* ordered In0.6Ga0.4As (Imm2, #44): PET-OMAD-S (machine-learned potential) Voigt–Reuss–Hill shear modulus 28.11 GPa, isotropic Young's modulus in the Voigt–Reuss–Hill (VRH) scheme 72.30 GPa, maximum phonon frequency at Γ (simulation cell) 244.3 cm⁻¹, polycrystalline Poisson's ratio ν (Hill average) 0.286, Vickers hardness H_V from an empirical formula 4.244 GPa, longitudinal sound speed in the polycrystalline material 4.132 km s⁻¹
* AuAlS2 (C2, #5): DFT (LDA) harmonic mean of the directional hole effective masses 0.392 m₀
* InGaAlP3 (P3m1, #156), (0001)-plane biaxial strain: +1%: DFT (r2SCAN) lowest optical-branch frequency at the BZ center (negative for an imaginary mode) 59.19 cm⁻¹, lattice thermal conductivity at 300 K, averaged over x, y and z 35.34 W m-1 K-1, 300 K lattice thermal conductivity (LTC) transverse to the c axis 40.67 W m-1 K-1, c-axis lattice thermal conductivity at 300 K 24.67 W m-1 K-1, orientation-averaged phonon thermal conductivity at 300 K for isotopically pure material 35.91 W m-1 K-1
* MgIrZn2 (I-4m2, #119): hybrid DFT (HSE06) D(E) averaged from about 0.2 eV below to about 0.2 eV above E_F 0.281 states/eV per atom, mean carrier speed at the Fermi energy 7.872 10⁵ m/s
* NbRuRhPt (Pmmm, #47): DFT-PBEsol lowest optical-branch frequency at the BZ center (negative for an imaginary mode) 130.0 cm⁻¹, electron-phonon interaction constant lambda 0.254, mean free path of electrons at 300 K 12.71 nm
* H2HgF4 (C2/m, #12): optB88-vdW ΔH_f -1.70 eV/atom
* Nb3MoS5Se3 (P3m1, #156): r2SCAN+D3(BJ) ΔH_f -1.09 eV/atom
* In5PAsSb3 (R3m): r2SCAN+D4 (remark: doubtful: it includes the strain energy of another functional's geometry) ΔH_f -0.24 eV/atom
* RbNaPtF6 (P312, #149): DFT-PBEsol average volume per atom 18.5 Å³/atom
* CsCo2P2 (I4/mmm, #139), uniaxial strain ε = -1.6% along [001]: DFT (r2SCAN) average lateral strain 0.271 %
* TiSi4C5 (I-4m2, #119): GFN1-xTB (tight binding) average volume per atom 11.3 Å³/atom
* AgCd2AlTe4 (I-42m, #121), under 4.5 GPa pressure: DFT-PBEsol (remark: doubtful) ⟨ε_∞⟩ 8.842, orientationally averaged refractive index in the long-wavelength limit 2.974
* In2Al3As2Sb3 (R3m, #160), (0001)-plane biaxial strain: -3%: DFT (r2SCAN) energy relative to the unstrained structure 21.31 meV per atom, average in-plane stress (tensile positive) -4.081 GPa
* YScSb (P4/nmm, #129): DFT (r2SCAN) D(E) averaged from about 0.4 eV below to about 0.4 eV above E_F 0.770 states/eV per atom
* TaAu2Cu (P4/mmm, #123): mBEEF D(E) averaged from about 0.2 eV below to about 0.2 eV above E_F 0.470 states/eV per atom, mean carrier speed at the Fermi energy 7.126 10⁵ m/s
* ZnBAlS4 (I-4, #82): DFT-PBEsol harmonic mean of the directional hole effective masses 1.093 m₀, Voigt–Reuss–Hill shear modulus 33.26 GPa, isotropic Young's modulus in the Voigt–Reuss–Hill (VRH) scheme 85.33 GPa, elastic constant C11 98.68 GPa, elastic constant C12 35.28 GPa
* SrLa2S2F4 (I4/mmm, #139), (001)-plane biaxial strain: +1%: hybrid DFT (HSE06) strain perpendicular to the (001) plane -0.879 %
* ZnCd4SeTe4 (Imm2, #44): AK13 harmonic mean of the directional hole effective masses 0.361 m₀
* NbNi2 (I4/mmm, #139): MS2 (remark: doubtful: it includes the strain energy of another functional's geometry) ΔH_f -0.21 eV/atom
* SrZrN2 (P4/nmm): HSEsol calculated direct band gap 2.232 eV
* NaLiZnTe2 (P3m1, #156): mBJ+SOC harmonic mean of the directional hole effective masses 0.539 m₀
* BaSrCoPdN (Imma): DFT-PBEsol average volume per atom 20.8 Å³/atom
* Na2AuBr (Fm-3m, #225): HSEsol calculated direct band gap 1.542 eV, harmonic mean of the directional hole effective masses 0.315 m₀
* AgRhS2 (R-3m, #166): r2SCAN+D3(BJ)-ATM+SOC calculated electronic band gap 0.90 eV
* ordered GaSb0.2As0.8 (I-4m2, #119): hybrid DFT (HSE06) calculated electronic band gap 0.92 eV
* Mo2AlC (P63/mmc), on the lattice of Ta2AlC: DFT (r2SCAN) mean NN distance 2.330 Å, average distance from the Mo site to its 3 nearest neighbors 2.143 Å
* NaCaHgSb (F-43m, #216): DFT-PBEsol (remark: without LO-TO splitting) highest Γ-point phonon frequency 166 cm⁻¹
* Na3TlI4 (Cmmm): PET-MAD-S 1.6+D3(BJ) (machine-learned potential) average volume per atom 34.8 Å³/atom
* ordered Hg0.4Zn0.6S (R3m, #160), uniaxial strain ε = +1% along [11-20]: DFT (r2SCAN) calculated electronic band gap 0.93 eV
* Ti2Ge (I4/mmm, #139): DFT (r2SCAN) D(E) averaged from about 0.2 eV below to about 0.2 eV above E_F 0.605 states/eV per atom, mean carrier speed at the Fermi energy 2.351 10⁵ m/s, polarization-averaged intraband plasma energy 2.524 eV, bare in-plane plasma frequency ω_p,ab 2.165 eV, intraband plasma energy for polarisation parallel to the c axis 3.121 eV, direction-averaged ρλ 23.37 10⁻¹⁶ Ω m²
* Ta2ZrSi2C5 (P3m1, #156), keeping the Ta2TiSi2C5 lattice: DFT-PBEsol (remark: without LO-TO splitting) highest Γ-point phonon frequency 809 cm⁻¹
* Ca3BN3 (P4/mmm, #123): MACE-MPA-0 (machine-learned potential) average volume per atom 14.9 Å³/atom; vs measured: volume 14.78 Å³/atom (diffraction)